Calculated properties

## Al₂AsGaP₂ [Cm, monoclinic]
PBEsol+D3 results
direction-averaged hole mass m_h (harmonic mean): 0.263 m0

## Mo [Im-3m], +2.25% shear strain between [110] and [001]
DFT-PBE results
average DOS within approximately ±0.2 eV of the Fermi level: 0.633 states/eV per atom
Fermi velocity averaged over the Fermi surface: 7.816 10⁵ m/s
unscreened plasma energy averaged over polarisation directions: 8.586 eV
ρ_0λ averaged over transport directions: 6.019 10⁻¹⁶ Ω m²
E_strained − E_unstrained: 2.695 meV per atom
τ: 2.450 GPa
experimental value: Mo (Im-3m): product of resistivity and mean free path = 6.2 10⁻¹⁶ Ω m² (film, 295 K, by Fuchs' model, Fuchs-Sondheimer fit of resistivity against thickness); unstrained Mo (Im-3m): plasma energy = 7.5 eV

## B2AlP2As [P3m1]
DFT-PBEsol results
single-crystal elastic constant C33: 275.2 GPa
single-crystal elastic constant C44: 30.59 GPa
Poisson's ratio ν_H in the Hill approximation: 0.300
empirically predicted hardness H_V: 7.512 GPa
longitudinal sound speed in the polycrystalline material: 7.016 km s⁻¹
transverse acoustic velocity v_T in polycrystalline form: 3.751 km s⁻¹

## fluorite-type cobalt disilicide [Fm3̄m, cubic]
DFT (LDA) results
calculated band gap: 0.00 eV